According to PET-MAD-S 1.6 (machine-learned potential), Cd3In (I4/mmm) (at 8 GPa) has an average volume per atom of 20 A^3/atom.
According to PET-MAD-S 1.6 (machine-learned potential), GaAl3As4 (P-3m1, No. 164) (-2.4% biaxial strain in the (11-20) plane) has an average volume per atom of 18 A^3/atom.
According to DFT (PBEsol), Ca3BaO (Pm-3m) has an average volume per atom of 29 A^3/atom.
At the DFT-LDA level, CdZnO2 (P3m1, No. 156) (-1% biaxial strain in the (0001) plane) shows an average volume per atom of 13 A^3/atom.
According to MACE-MPA-0 (machine-learned potential), Ge3N4 (I-43d, No. 220) has an average volume per atom of 12 A^3/atom.
At the RPBE level, Sr2Ti2Sb2OF2 (I4/mmm, No. 139) (+1.5% biaxial strain in the (001) plane) shows an average volume per atom of 21 A^3/atom.
At the PET-OMat-S (machine-learned potential) level, Ge7Si5 (Cm, No. 8) (-2.4% biaxial strain in the (001) plane) shows an average volume per atom of 22 A^3/atom.
At the PBE+U level, RbMn4VO7 (Cmc2_1, No. 36) shows an average volume per atom of 13 A^3/atom.
At the r2SCAN+SOC level, Sn2GeSi (P-4m2, No. 115) (at 1.5 GPa) shows an average volume per atom of 27 A^3/atom.
According to DFT (PBEsol), FeCoSn2 (P2/m) has an average volume per atom of 17 A^3/atom.
At the DFT (PBEsol) level, W3MoGeSi7 (Imm2, No. 44) (+2.4% biaxial strain in the (001) plane) shows an average volume per atom of 14 A^3/atom.
According to PET-MAD-S 1.6 (machine-learned potential), Li2SiWO6 (P4/m, No. 83) has an average volume per atom of 9 A^3/atom.
At the SevenNet-0 (machine-learned potential) level, PbSrSn2O6 (P4mm) shows an average volume per atom of 14 A^3/atom.
According to CHGNet 0.3.0 (machine-learned potential), CdZnSe2 (P-4m2, No. 115) has an average volume per atom of 27 A^3/atom.
At the MACE-MPA-0 (machine-learned potential) level, Sc5PtSb3 (P6_3/mcm, No. 193) (-1.5% biaxial strain in the (0001) plane) shows an average volume per atom of 21 A^3/atom.
As measured, BN (F-43m) has a volume of 5.91 Å³/atom (diffraction). At the GFN1-xTB (tight binding) level, BN (P63/mmc) (started as NiAs type) shows an average volume per atom of 6 A^3/atom.
At the rVV10 level, PtO8ICl (R3, No. 146) shows an average volume per atom of 15 A^3/atom.
According to DFT-LDA, TaVC2 (P-6m2) (+1% uniaxial strain along [0001]) has an average volume per atom of 10 A^3/atom.
According to PBE+D3(BJ), TaMo3S8 (P-6m2, No. 187) (+3% biaxial strain in the (0001) plane) has an average volume per atom of 19 A^3/atom.
Experimentally, unstrained Ti2N (P42/mnm) has a volume of 12.37 Å³/atom (diffraction). At the MACE-MPA-0 (machine-learned potential) level, epsilon-Ti2N (-2.4% biaxial strain in the (001) plane) shows an average volume per atom of 12 A^3/atom.
In the lab, NbN (Fm-3m) shows a volume of 10.57 Å³/atom (diffraction). At the PW91 level, NbN (Fm-3m) shows an average volume per atom of 11 A^3/atom.
According to SevenNet-l3i5+D3(BJ) (machine-learned potential), TiSi3O8 (P3m1, No. 156) has an average volume per atom of 19 A^3/atom.
According to PET-OMAD-S (machine-learned potential), BaPbS2 (R-3m, No. 166) has an average volume per atom of 29 A^3/atom.
According to DFT (r2SCAN), GaAl3N4 (Cm, No. 8) (Cm order with 46% unlike pairs) has an average volume per atom of 11 A^3/atom.